Simulation summary

AsPd2SiSr [I4mm] / SG4 / volume: 18.5 Å3/atom
cubic antiperovskite HLi3S / DFT (PBEsol) / length of lattice vector a: 3.765 angstrom / density: 1.677 g cm⁻³ / mean NN distance: 2.038 angstrom; vs experiment: a = 3.852 Å (cubic antiperovskite, 300 K, synchrotron powder XRD)
MgNiSi [P4/nmm] / AM05 / average DOS within approximately ±0.2 eV of the Fermi level: 0.510 states/eV per atom
C2GeMo4Sn [P-6m2] / PET-MAD-S 1.6 (machine-learned potential) / lowest ω_opt(Γ) (< 0 if imaginary): 72.20 1/cm
AlAuI4 [I-4] / DFT (PBEsol) / calculated Eg (direct): 2.310 eV
Na3TaSeS3 [Cm] / DFT (PBEsol) / εs: 6.3
Rb2NaTeH [P4/mmm] / PET-OMat-S (machine-learned potential) (remark: without LO-TO splitting) / highest-frequency Γ mode without LO–TO splitting: 701 1/cm
Mo3NbPd8 [C2/m] / DFT (r2SCAN) / elastic Debye temperature θD: 397.5 K
PdTi5 [Cmmm], +2% uniaxial strain parallel to [100] / DFT (r2SCAN) / average DOS within approximately ±0.2 eV of the Fermi level: 1.309 states/eV per atom / energy relative to the unstrained structure: 2.234 meV per atom / uniaxial stress (tension positive): 1.857 GPa
NaAg3HfS4 [P-43m], +2.25% shear strain between [001] and [110] / hybrid DFT (HSE06) / calculated Eg (direct): 2.935 eV
NbRb3Se4 [I-43m] / PET-OMat-S (machine-learned potential) / volume: 37.9 Å3/atom
Ag2Ga2Mg2S3Se3 [P1] / DFT (PBEsol) / aggregate compressional wave velocity VP: 4.286 km s⁻¹ / vt (polycrystal): 1.941 km s⁻¹ / elastic Debye temperature θD: 228.5 K
Sr2PtCu3 [R-3m], on the lattice of Sr2PtPd3 / DFT (r2SCAN) / phonon resistivity ρph perpendicular to c at T = 300 K: 91.28 uOhm cm / ρph(300 K) along c: 41.97 uOhm cm / electron-phonon coupling constant λ: 0.535 / mean free path of electrons at 300 K: 4.315 nm
Cd3Zn3S2Se4 [P3m1], -1.6% uniaxial strain along [1-100] / DFT (PBEsol) / volume: 23.9 Å3/atom
ε-InSe [P-6m2] / HSE06+D3 / calculated band gap: 1.21 eV; vs experiment: band gap = 1.31 eV (4 K, near-band-edge photoluminescence peak)
C3GeSi [R-3m] / hybrid DFT (HSE06) / calculated band gap: 0.76 eV